Relaxed structures from a DFT study of Au on Bi's site in SrBi2Ta2O9 (Cmc21)

They can include metastable forms and reference structures, such as a clean host or a free molecule. Learned potentials proposed many of the starting structures, and made any amorphous part.

A periodic cell (AuBi15O72Sr8Ta16, charge -2), relaxed in HSE06:
112
Lattice="0 0 -11.1166 0 11.1055 -5.5583 12.5713 -2.7764 0" pbc="T T T"
O 10.52 8.377 -15.515
O 1.671 8.361 -15.428
O 6.23 8.424 -15.147
O 3.91 7.228 -14.167
O 12.551 3.94 -14.096
O 8.645 4.531 -14.122
Ta 10.478 4.18 -14.016
Ta 2.073 6.954 -14.026
Sr 0.008 9.746 -14.006
Bi 7.539 6.759 -13.461
Bi 5.109 9.637 -13.546
Bi 5.008 3.992 -13.398
O 10.467 2.717 -12.725
O 1.998 5.511 -12.73
O 10.517 8.262 -12.729
O 1.692 2.75 -12.633
O 10.887 5.509 -12.646
O 1.708 8.295 -12.648
O 6.288 8.241 -12.375
O 6.221 2.665 -12.323
O 6.288 5.472 -12.35
O 3.916 4.005 -11.386
O 8.665 6.586 -11.365
O 8.629 1.025 -11.295
O 12.541 1.619 -11.296
O 3.916 9.346 -11.27
O 0.003 9.954 -11.326
Sr 0.002 1.377 -11.218
Ta 10.475 1.379 -11.23
Ta 2.082 4.165 -11.235
Sr 0.008 6.922 -11.239
Ta 10.504 6.926 -11.234
Ta 2.099 9.709 -11.236
Au 4.932 1.499 -10.764
Bi 7.513 -1.22 -10.66
Bi 5.063 7.163 -10.741
Bi 7.545 4.308 -10.615
O 2.075 0.03 -9.925
O 10.871 0.037 -9.86
O 1.721 2.813 -9.862
O 10.457 2.834 -9.943
O 2.023 5.612 -9.939
O 10.922 5.587 -9.876
O 1.657 8.36 -9.865
O 10.513 8.378 -9.947
O 6.286 5.679 -9.586
O 6.271 8.465 -9.562
O 6.299 -0.013 -9.407
O 6.524 2.951 -9.298
O 8.662 -1.132 -8.586
O 8.697 4.63 -8.617
O 3.908 7.295 -8.585
Ta 10.498 -1.385 -8.453
O 0.004 1.162 -8.531
Ta 2.135 1.404 -8.467
O 3.946 1.756 -8.451
O 12.543 3.903 -8.517
Ta 10.517 4.179 -8.451
Ta 2.087 6.959 -8.461
Sr 0.005 4.16 -8.441
Sr 0.006 9.749 -8.449
Bi 7.449 1.277 -8.013
Bi 5.072 3.918 -8.001
Bi 7.523 6.76 -7.912
Bi 5.043 9.539 -7.904
O 2.092 -0.057 -7.16
O 10.421 2.721 -7.163
O 2.08 5.497 -7.172
O 10.493 8.271 -7.18
O 10.848 -0.038 -7.08
O 1.676 2.733 -7.088
O 10.9 5.511 -7.082
O 1.665 8.285 -7.092
O 6.321 5.38 -6.809
O 6.239 8.159 -6.786
O 6.248 -0.074 -6.729
O 6.259 2.634 -6.722
O 12.555 1.627 -5.778
O 3.905 3.795 -5.77
O 8.655 6.603 -5.823
O 3.899 9.291 -5.797
O 0.003 9.958 -5.764
O 8.649 0.997 -5.652
Sr 0.007 1.371 -5.679
Ta 10.466 1.374 -5.669
Ta 2.082 4.146 -5.689
Sr 12.57 4.141 -5.658
Ta 10.49 6.935 -5.684
Ta 2.085 9.71 -5.683
Bi 7.535 -1.13 -5.13
Bi 5.025 1.569 -5.144
Bi 7.499 4.301 -5.139
Bi 5.013 7.066 -5.138
O 2.064 0.054 -4.376
O 10.5 2.831 -4.382
O 2.042 5.598 -4.393
O 10.919 0.03 -4.306
O 1.665 2.81 -4.306
O 10.87 5.592 -4.312
O 6.272 0.134 -3.964
O 6.266 2.893 -4.009
O 6.314 5.678 -4.032
O 8.663 -1.042 -3.046
O 3.904 1.767 -3.015
Ta 10.489 -1.369 -2.904
O 0.003 1.156 -2.946
Ta 2.084 1.408 -2.895
Sr 12.566 1.414 -2.89
Bi 7.461 1.25 -2.273
O 2.085 -0.061 -1.608
O 10.861 -0.038 -1.519
O 6.318 -0.193 -1.218
